Simulation summary

TaN (tantalum nitride) in P6̄2m; SevenNet-l3i5 (machine-learned potential); volume per atom: 11.6 Å³/atom [observed: volume = 11.34 Å³/atom (diffraction)]
La5YO9 in P31m; r2SCAN; electron effective mass: 1.28 m_e
AgCu₃O₂ in P2; MACE-MPA-0+D3(BJ) (machine-learned potential); volume per atom: 13.8 Å³/atom
AuIRb₂ in R3m; PBEsol; ΔH_f: -0.83 eV per atom
BeCdSe₄Zn₂ in R3m; PBEsol; electron effective mass: 0.11 m_e
BaCuP₃Si₂ in P2₁/m; PBEsol; bulk elastic modulus: 46 GPa
TiIrAgGa in F-43m; LDA; volume per atom: 14.7 Å³/atom
Al4N3Sb in Pmm2; LDA; volume per atom: 13.0 Å³/atom
AlAu₅ in Cmmm; EAM (force field); lowest zone-centre optic mode frequency (negative when imaginary): 67.56 1/cm
KS₅Tl in Cm, lattice parameters set to RbTlS₅ values; r2SCAN (remark: without LO-TO splitting); top zone-centre optical mode: 495 1/cm
Ti₃WZr₂ in R3̄m; PET-OMat-S (machine-learned potential); bulk elastic modulus: 112 GPa
BaSr2ZrSn2O9 in P3m1; r2SCAN (remark: doubtful); orientationally averaged effective hole mass (harmonic average): 1.185 m_e